- TaMo$_{2}$Te$_{6}$ [C2/m]: rVV10+SOC calculated E$_{g}$ 0.00 eV
- HfZr$_{2}$O$_{6}$ [P$\bar{3}$m1]: PBEsol mean atomic volume 10.7 A^3/atom
- CsRbK2Ca4As4 [I4mm]: SCAN0 calculated min. direct gap 3.075 eV
- Ta$_{4}$V$_{5}$ [I4/mmm]: r²SCAN mean atomic volume 15.5 A^3/atom
- K2TeI6 [R-3]: LDA mean atomic volume 38.7 A^3/atom
- Sb$_{2}$Ga$_{2}$SSe$_{5}$ [P$\bar{3}$m1], uniaxial strain ∥ [11$\bar{2}$0]: +1%, transverse dimensions constant: HSE12s calculated E$_{g}$ 0.00 eV
- Hf3S4SeTe [P3m1], +1.6% biaxial strain in the (0001) plane: LDA calculated E$_{g}$ 0.00 eV
- Y$_{3}$In$_{2}$N$_{5}$ [Immm]: SevenNet-0 (machine-learned potential) bulk modulus B$_{0}$ 158 GPa
- TiCu$_{2}$Al [Fm$\bar{3}$m]: LDA mean atomic volume 12.8 A^3/atom; vs experiment: volume = 13.66 Å³/atom (diffraction)
- gamma-InSe, +1% [1$\bar{1}$00] uniaxial strain: HSE06+D3 calculated min. direct gap 1.135 eV, strain energy per atom 0.546 meV/atom, stress along the uniaxial loading direction (positive for tension) 0.581 GPa; vs experiment: unstrained InSe (rhombohedral, R3m): smallest direct gap = 1.35 eV
- Sc$_{3}$TiSn$_{2}$N$_{2}$ [P3m1]: SevenNet-l3i5 (machine-learned potential) bulk modulus B$_{0}$ 115 GPa
- Pb3Ti2SnO9 [Cm], -4.5% uniaxial strain along [001], other dimensions held: r²SCAN directionally averaged hole effective mass (harmonic mean) 0.579 m0, strain energy per atom 24.18 meV/atom, stress along the uniaxial loading direction (positive for tension) -13.40 GPa
- BaPbSn$_{2}$O$_{6}$ [Amm2], +1% (001) biaxial strain: PET-OMat-S (machine-learned potential) strain energy per atom 1.972 meV/atom, avg. in-plane stress (+ = tension) 2.160 GPa
- Ca$_{2}$LaNaSe$_{4}$ [Cmmm], at the lattice parameters of Ca$_{2}$LaAgSe$_{4}$: r²SCAN effective mass of electrons 0.47 m0
- CaScIn6 [P4/mmm]: vdW-DF-C09 N(E) within ~0.2 eV of E$_{F}$ 0.546 states/eV per atom
- Ir$_{2}$Cu$_{5}$ [R$\bar{3}$m]: r²SCAN formation enthalpy 0.06 eV/atom
- Ba3TaO6 [C2/m]: r²SCAN unit cell dimension a 10.64 Å, lattice parameter b 6.164 Å, c-axis lattice parameter 6.355 Å, mass per unit volume 6.549 g/cm³, mean nearest-neighbor separation 2.190 Å, cell angle beta (conventional cell) 123.1 deg
- W$_{2}$O$_{5}$ [C2/c], -1% (001) biaxial strain: r²SCAN N(E) within ~0.4 eV of E$_{F}$ 0.356 states/eV per atom, strain energy per atom 2.905 meV/atom, avg. in-plane stress (+ = tension) -3.794 GPa
- PbMoSe$_{4}$ [P$\bar{1}$]: HSE06 formation enthalpy -0.37 eV/atom
- ZrTiTe4 [P2/m], -1.2% biaxial strain in the (100) plane: r2SCAN+rVV10 (remark: doubtful: the average over energy may be far from the value at the Fermi level itself, and can even change the other way) N(E) within ~0.2 eV of E$_{F}$ 0.305 states/eV per atom
- In$_{7}$NP$_{6}$ [I$\bar{4}$m2]: r²SCAN mass per unit volume 4.958 g/cm³, mean nearest-neighbor separation 2.484 Å, unit cell dimension a 4.098 Å, c-axis lattice parameter 40.03 Å, avg. NN distance at the In site (4 neighbors) 2.503 Å
- TiW3Co8 [P-4m2]: HSE12 N(E) within ~0.4 eV of E$_{F}$ 0.359 states/eV per atom, DOS spin polarization near E$_{F}$ -4.96 %, highest spin magnetic moment among all atomic sites 2.325 Bohr magnetons
- Zr$_{3}$VS$_{3}$Se$_{5}$ [P3m1]: GAM (remark: doubtful: it includes the strain energy of another functional's geometry) formation enthalpy -0.61 eV/atom
- PtAl$_{4}$Sn [P4/mmm]: r2SCAN+SOC mean atomic volume 19.7 A^3/atom
- Cd2HgZn2Se5 [R3m]: SevenNet-l3i5 (machine-learned potential) arithmetic mean of the Voigt and Reuss shear moduli 15.99 GPa, Young's modulus (Voigt–Reuss–Hill average) 43.15 GPa, second-order elastic constant C$_{11}$ 71.53 GPa, second-order elastic constant C$_{12}$ 35.95 GPa, second-order elastic constant C$_{13}$ 33.02 GPa, second-order elastic constant C$_{33}$ 84.14 GPa
- Ba$_{2}$TlPCl$_{2}$ [P$\bar{6}$m2], uniaxial strain ∥ [1$\bar{1}$00]: -2.25%, transverse dimensions constant: r²SCAN (remark: without LO-TO splitting) highest Γ-point phonon frequency 257 1/cm
- InSb [Cmcm]: PBEsol mean atomic volume 27.0 A^3/atom; vs experiment: InSb (F-43m): volume = 34.12 Å³/atom (diffraction)
- Sc$_{2}$InAlN$_{4}$ [P4mm]: HLE17 (remark: doubtful) directionally averaged hole effective mass (harmonic mean) 0.755 m0
- TiTe$_{2}$ [C2/m]: rev-vdW-DF2 formation enthalpy -0.72 eV/atom; vs experiment: TiTe2 (P-3m1): formation enthalpy = -50.9 kcal/mol
- AuBiO$_{2}$ [P6$_{3}$/mmc]: r²SCAN calculated min. direct gap 1.855 eV
- chalcopyrite AgGaS$_{2}$, +1.6% (100) biaxial strain: PBEsol directionally averaged hole effective mass (harmonic mean) 0.352 m0, strain energy per atom 2.073 meV/atom, avg. in-plane stress (+ = tension) 1.031 GPa
- rutile WO$_{2}$ [P4$_{2}$/mnm]: PET-MAD-S 1.6 (machine-learned potential) bulk modulus B$_{0}$ 276 GPa